Calculated properties

formula; symmetry; case; theory; volume [Å^3/atom]; measured
antiperovskite Sc3InN; Pm-3m; -; PET-OMat-S (machine-learned potential); 17.9; volume = 17.60 Å³/atom (diffraction)
rhombohedral Al₄AsSb₃; R3m; -; DFT (PBEsol); 27.7; -
monoclinic Sn₂BaRb₂Se₄; C2/m; -; DFT (PBEsol); 33.4; -
Co3Zn2B2; Cmmm; spins ferromagnetic; DFT (PBEsol); 9.6; -
tetragonal Ga₁₀NiLa₂; I4/mmm; -; SOGGA; 18.2; -
tetragonal Al₅FeHf; P4/mmm; -3.6% (110) biaxial strain; r2SCAN meta-GGA; 15.1; -
cubic OsMoTa₂; Fm3̄m; +4.5% (111) biaxial strain; BEEF-vdW; 17.4; -
zinc-blende SiGe; -; uniaxially strained by -1.2% along [001]; MACE-MPA-0 (machine-learned potential); 21.6; -